Calculated properties

NiAs-type NiTe (#194) by MACE-MPA-0 (machine-learned potential) → V/N 19 A^3/atom; vs lab value: volume = 18.45 Å³/atom (diffraction)
Zr2In (#194) by DFT (PBEsol) → V/N 22 A^3/atom
Au4Zn (R-3m) by DFT (PBEsol) → V/N 16 A^3/atom
Ba2Mg3Pt2 (#12) by DFT (PBEsol) → V/N 26 A^3/atom